Simulation summary

We ran DFT-PBE on In2GaAlO6 (R3) and found that its bulk modulus is 177 GPa.

We ran PBE+D3(BJ) on trigonal Se (P3221) and found that its bulk modulus is 29 GPa. In experiments on Se (P3221), the bulk modulus is 9.097 GPa.

We ran GFN1-xTB (tight binding) on hexagonal diamond Sn and found that its bulk modulus is 58 GPa. In the lab, Sn (β, I41/amd) shows a bulk modulus of 58.2 GPa (293 K).

We ran DFT-r2SCAN on trigonal Te (P3121) and found that its bulk modulus is 16 GPa. In the lab, Te (P3121) shows a bulk modulus of 23.3 GPa (298 K).

When IrNi3GeSi3 (Pm) is calculated with PET-OMat-S (machine-learned potential), the bulk modulus is 164 GPa.

When YAlO3 (Imma) is calculated with MACE-MPA-0 (machine-learned potential), the bulk modulus is 179 GPa. Measurements on YAlO3 (GdFeO3-type perovskite, Pnma) find a bulk modulus of 192 GPa (isothermal, from high-pressure compression).

We ran GFN1-xTB (tight binding) on SiGe (P63/mmc) and found that its bulk modulus is 105 GPa.

When LaSmCuO4 (I4mm) is calculated with MACE-MPA-0 (machine-learned potential), the bulk modulus is 130 GPa.

When In3P2As (P3m1) is calculated with DFT-PBEsol, the bulk modulus is 63 GPa.

When HgZn4S5 (I-4m2) is calculated with PET-MAD-S 1.6 (machine-learned potential), the bulk modulus is 71 GPa.

When Mg2PBr (R3m) is calculated with PBE+D3(BJ), the bulk modulus is 32 GPa.

We ran r²SCAN+D3(BJ) on TiSSe (P3m1) (on the lattice of HfSSe) and found that its bulk modulus is 17 GPa.

When AgCuIn2 (P3m1) is calculated with MACE-MPA-0 (machine-learned potential), the bulk modulus is 57 GPa.

When cubic perovskite BaTiO3 is calculated with PET-OMAD-S+D3(BJ) (machine-learned potential), the bulk modulus is 178 GPa. Experiment gives it a bulk modulus of 200 GPa (cubic perovskite).

We ran DFT-r2SCAN on cubic SrZrO3 (at 4.5 GPa) and found that its bulk modulus is 185 GPa. Experimentally, SrZrO3 (Pnma) at ambient pressure has a bulk modulus of 157 GPa (powder, quoted from McKnight et al. and Knight and Bull).

We ran PET-OMAD-S (machine-learned potential) on Ti3VSi4 (Pm) and found that its bulk modulus is 152 GPa.

We ran SevenNet-0 (machine-learned potential) on Ge5HfN8 (F-43m) and found that its bulk modulus is 227 GPa.

When In4GaSb5 (Imm2) is calculated with PET-OMAD-S (machine-learned potential), the bulk modulus is 41 GPa.

We ran DFT-PBEsol on ZrMoC2 (P4/mmm) (on the lattice of TaMoC2) and found that its bulk modulus is 376 GPa.

When HfZrSi2O8 (I-4m2) is calculated with MACE-MPA-0 (machine-learned potential), the bulk modulus is 207 GPa.

We ran MACE-MPA-0 (machine-learned potential) on TaNbN2 (Amm2) and found that its bulk modulus is 343 GPa.

When ZrHfO4 (P-4m2) is calculated with DFT-PBEsol, the bulk modulus is 195 GPa.

We ran DFT-PBE on Si-II and found that its bulk modulus is 107 GPa. Experiment gives Si (diamond, Fd-3m) a bulk modulus of 99 GPa.

When Ti2CuAl (Pmmm) is calculated with EAM (force field) (remark: doubtful: it relaxed to a cell whose proportions differ from the given one's by over 8%), the bulk modulus is 102 GPa.

We ran DFT-PBE on LiWO3 (R-3c) and found that its bulk modulus is 142 GPa.

When W2GeSiO8 (C2/m) is calculated with PET-MAD-S 1.6 (machine-learned potential), the bulk modulus is 282 GPa.

When In2GaAl3N3As3 (Cm) is calculated with SevenNet-l3i5 (machine-learned potential), the bulk modulus is 82 GPa.

When PbSe (Fm-3m) (on the lattice of BaSe) is calculated with DFT-PBE, the bulk modulus is 15 GPa. Experiment gives unstrained PbSe (phase not stated) a bulk modulus of 54.1 GPa (298 K, adiabatic).

When B2PAs (P-4m2) is calculated with PBEsol+D3(BJ), the bulk modulus is 162 GPa.

When LuFePt (Imma) is calculated with PET-OMat-S (machine-learned potential), the bulk modulus is 118 GPa.

When Ta3Nb2Ru5 (P2/m) is calculated with PET-OMat-S (machine-learned potential), the bulk modulus is 236 GPa.

We ran PET-OMat-S (machine-learned potential) on TaRuN2 (P-3m1) and found that its bulk modulus is 279 GPa.